At the r2SCAN level, Ba1 Ga2 Mg1 Zn2 (P3̄m1) shows a lattice parameter a of 4.401 Å, a unit-cell parameter c of 7.908 Å, a D_calc of 5.405 g/cm^3, a ⟨d_NN⟩ of 2.763 Å and a shortest interatomic distance of 2.546 Å.
According to r2SCAN, N7 Nb1 Ta6 (Pm) has a lattice parameter a of 5.091 Å, a lattice parameter b of 2.883 Å and a unit-cell parameter c of 10.60 Å.
According to r2SCAN, Cr1 W1 (Imma) has a lattice parameter a of 3.023 Å, a lattice parameter b of 4.257 Å, a unit-cell parameter c of 8.542 Å, a D_calc of 14.25 g/cm^3, a ⟨d_NN⟩ of 2.593 Å and a shortest interatomic distance of 2.581 Å.
According to r2SCAN, an Y dopant on a Ta site (YTa) (site 1 of 2) in triclinic BiTaO₄ (1 of 4 replaced) has a lattice parameter a of 5.457 Å, a lattice parameter b of 7.967 Å, a unit-cell parameter c of 7.749 Å, an average nearest-neighbor distance at the 6-coordinate dopant site of 2.241 Å and an atomic volume change ΔΩ/Ω_0 of 1.587 %.
According to r2SCAN, a Ta dopant on a Zr site (TaZr) (next to 3 S and 3 Se) in a sheet of S3 Se3 Ti1 Zr2 (1 of 6 replaced) has a lattice parameter a of 3.645 Å, a lattice parameter b of 18.91 Å, a height difference Δz between the highest and lowest atoms of 3.254 Å, an average nearest-neighbor distance at the 6-coordinate dopant site of 2.540 Å and an areal strain based on area per atom of -1.638 %.
At the r²SCAN+D3(BJ) level, P2 Se1 (P2₁/m) shows a lattice parameter a of 5.252 Å, a lattice parameter b of 3.384 Å and a unit-cell parameter c of 7.445 Å.
At the HSE06 level, Ca2 Cr1 Nb1 O6 (P2₁/c) (remark: not the ground state) shows a lattice parameter a of 5.396 Å, a lattice parameter b of 5.502 Å and a unit-cell parameter c of 9.378 Å. Experiment gives it a = 5.42, b = 5.491 Å (powder, Rietveld refinement, on the paper's own axes).
According to r²SCAN+D3(BJ), a P dopant on a S site (PS) (site 4 of 6) in S6 Sb3 Sc1 (P2₁/m) (1 of 24 replaced) has a lattice parameter a of 10.90 Å, a lattice parameter b of 3.718 Å, a unit-cell parameter c of 11.47 Å, a ⟨d_NN⟩ at the dopant site of 2.500 Å and an atomic volume change ΔΩ/Ω_0 of -1.020 %.
At the HSE06 level, Hg substituting for Na (6-fold site) in Na5LaW4O16 (I41/a) (1 in 10) shows a lattice parameter a of 11.76 Å, a unit-cell parameter c of 11.61 Å, an average nearest-neighbor distance at the 6-coordinate dopant site of 2.632 Å and an atomic volume change ΔΩ/Ω_0 of 1.896 %.
According to r2SCAN, C3 Hf2 Zr2 (P1̄) has a lattice parameter a of 3.314 Å, a lattice parameter b of 5.702 Å, a unit-cell parameter c of 5.734 Å, a D_calc of 9.347 g/cm^3, a ⟨d_NN⟩ of 2.269 Å and a shortest interatomic distance of 2.260 Å.
At the r2SCAN level, Hf substituting for V in Rb2AgVSe4 (Fddd) (1 in 4) shows a lattice parameter a of 6.067 Å, a lattice parameter b of 13.94 Å, a unit-cell parameter c of 24.33 Å, an average nearest-neighbor distance at the 4-coordinate dopant site of 2.509 Å and an atomic volume change ΔΩ/Ω_0 of 2.165 %.
According to r²SCAN+D3(BJ), Bi substituting for Se (site 3 of 3) in ZrSe3 (P21/m) (16.7% Bi) has a lattice parameter a of 5.504 Å, a lattice parameter b of 3.691 Å, a unit-cell parameter c of 9.873 Å, an average nearest-neighbor distance at the 4-coordinate dopant site of 3.054 Å and an atomic volume change ΔΩ/Ω_0 of 3.698 %.
At the r2SCAN level, a Ti dopant on a Sc site (TiSc) in Ir1 Mg1 Sc1 Zr1 (F4̄3m) (dopant: Ti, 25%) shows a lattice parameter a of 6.664 Å, an average nearest-neighbor distance at the 8-coordinate dopant site of 2.808 Å and an atomic volume change ΔΩ/Ω_0 of -1.600 %.
At the r2SCAN level, As substituting for Si (site 7 of 11) in Si11C3 (Cm) (1 in 33) shows a lattice parameter a of 6.064 Å, a lattice parameter b of 3.501 Å, a unit-cell parameter c of 21.03 Å, an average nearest-neighbor distance at the 4-coordinate dopant site of 2.333 Å and an atomic volume change ΔΩ/Ω_0 of -0.339 %.
At the r2SCAN level, Ag1 Se2 Y1 (P2₁2₁2₁) shows a lattice parameter a of 4.244 Å, a lattice parameter b of 6.822 Å and a unit-cell parameter c of 13.78 Å.
At the r2SCAN level, Al1 Cu1 Mg14 (P6̄m2) shows a lattice parameter a of 6.224 Å and a unit-cell parameter c of 10.03 Å.